DFT results

Eu3PdNiAg in P21/m / PBE+U / unit cell dimension a: 6.051 Å / b: 4.474 Å / c: 12.04 Å / angle β between the conventional lattice vectors a and c: 97.40 deg
cubic dilithium sulfide in #225, at 4 GPa / GGA-PBE / computed energy band gap: 3.3 eV
orthorhombic disilver selenide in #64 / GGA-PBEsol / N(E) within ~0.4 eV of EF: 0.111 states/eV per atom / E − E(Cmcm): 8.51 meV/atom
rhombohedral TiNbCo4 in #166 / r²SCAN / c: 22.95 Å / mass per unit volume: 8.593 g/cm³ / mean NN distance: 2.443 Å
tetragonal Ba2HgZnO4 in #123 / PBE+D3 / average volume per atom: 19 Å3/atom
cubic Mn3SnC in #221 / GGA-PBEsol / unit cell dimension a: 3.850 Å / mass per unit volume: 8.600 g/cm³ / mean NN distance: 2.084 Å [experimental value: a = 3.989 Å (cubic antiperovskite, powder, 300 K, x-ray diffraction)]
hexagonal niobium monophosphide in #187 / PBE+rVV10L / N(E) within ~0.2 eV of EF: 0.255 states/eV per atom
rhombohedral In2NAs in #160, +1% uniaxial strain along [0001] / GGA-PBEsol / average volume per atom: 21 Å3/atom
WTiSi2 in R-3m / PET-OMat-S (machine-learned potential) / average volume per atom: 16 Å3/atom
rhombohedral In2SeS in #160, +0.75% uniaxial strain along [0001] / LDA / computed energy band gap: 0.4 eV
trigonal In2GaTe3 in #164 / r²SCAN (remark: doubtful) / N(E) within ~0.2 eV of EF: 0.382 states/eV per atom
hexagonal rhenium in #194, +3% uniaxial strain along [0001] / GGA-PBEsol / N(E) within ~0.2 eV of EF: 0.680 states/eV per atom / ⟨vF⟩: 5.806 10⁵ m/s / strain energy Es: 23.22 meV/atom / axial stress under uniaxial loading (tensile positive): 17.16 GPa
orthorhombic MnCoPdNi in #25, +4.5% biaxial strain in the (001) plane / r²SCAN / total magnetic moment per atom: 1.7 Bohr magnetons per atom
rhombohedral Mo2PS2 in #166 / LDA / N(E) within ~0.2 eV of EF: 0.647 states/eV per atom
tetragonal Sc2CN in #123 / GGA-PBE (remark: without LO-TO splitting) / maximum zone-center phonon frequency (no LO-TO splitting): 505 1/cm
alpha-cristobalite silicon(IV) oxide in #96, -1% uniaxial strain along [110] / non-SCC DFTB (tight binding) / average volume per atom: 13 Å3/atom [experimental value: unstrained SiO2 (P41212): volume 14.27 Å³/atom (diffraction)]
rhombohedral MnFe4 in #166 / revTPSS (remark: doubtful) / average volume per atom: 10 Å3/atom
orthorhombic arsenic in #64, at 2 GPa / r²SCAN+rVV10 (remark: doubtful: it relaxed to a cell whose proportions differ from the given one's by over 8%) / computed energy band gap: 0.0 eV [experimental value: As (orthorhombic, Cmce) at ambient pressure: band gap 0.3 eV (approximate, electrical gap, conductivity vs temperature)]
RuCuAl2 in P4/mmm, -1% biaxial strain in the (100) plane / GGA-PBE (remark: without LO-TO splitting) / maximum zone-center phonon frequency (no LO-TO splitting): 408 1/cm
gallium(III) antimonide-I / r²SCAN (remark: without LO-TO splitting) / maximum zone-center phonon frequency (no LO-TO splitting): 225 1/cm [experimental value: highest zone-centre phonon 225.6 cm⁻¹ (zinc blende, Raman scattering)]
tetragonal Ni2NBr in #115 / revTPSS / N(E) within ~0.2 eV of EF: 0.722 states/eV per atom / ⟨vF⟩: 2.331 10⁵ m/s
monoclinic Cu6SbAsS8 in #6, +1.2% biaxial strain in the (100) plane / PET-OMAD-S (machine-learned potential) / strain energy Es: 2.313 meV/atom / average in-plane stress (tensile positive): 1.693 GPa
hexagonal AuAgNi2In2 in #187 / PET-OMat-S (machine-learned potential) / lowest Γ-point phonon frequency excluding acoustic modes (imaginary reported as negative): -54.40 1/cm
rhombohedral HfZr4O10 in #166, at 5 GPa / r²SCAN+D3(BJ)-ATM / orientationally averaged effective hole mass (harmonic average): 0.716 m₀
Ta2O5 in Cm / BLYP / E_f: -3.0 eV/atom [experimental value: Ta2O5 (β, orthorhombic): formation enthalpy -3.0313 eV/atom]
In2GaAlN4 in P3m1 / PBE0@PBE / computed energy band gap: 2.1 eV
Rb2LiCrF6 in Fm-3m / PBE+U / unit cell dimension a: 8.337 Å
orthorhombic Cu6ZnBi in #25, -2% biaxial strain in the (010) plane / GGA-PBE / N(E) within ~0.2 eV of EF: 0.302 states/eV per atom / strain energy Es: 1.988 meV/atom / average in-plane stress (tensile positive): -0.896 GPa
orthorhombic CuGaAsCl in #24 / GGA-PBE / longest center-to-vertex distance in the Ga coordination polyhedron: 2.629 Å
cubic Mo3Pt in #221 / GGA-PBE / νH: 0.310 / isotropic aggregate VP: 5.730 km/s / vt (polycrystal): 3.009 km/s / elastic-constant Debye temperature TD: 399.8 K
monoclinic Ni3Sn2Bi2 in #12, -2% biaxial strain in the (010) plane / GGA-PBEsol / computed energy band gap: 0.0 eV
Ag2NiSn in Pmmn, at 10 GPa / GGA-PBEsol / N(E) within ~0.2 eV of EF: 0.384 states/eV per atom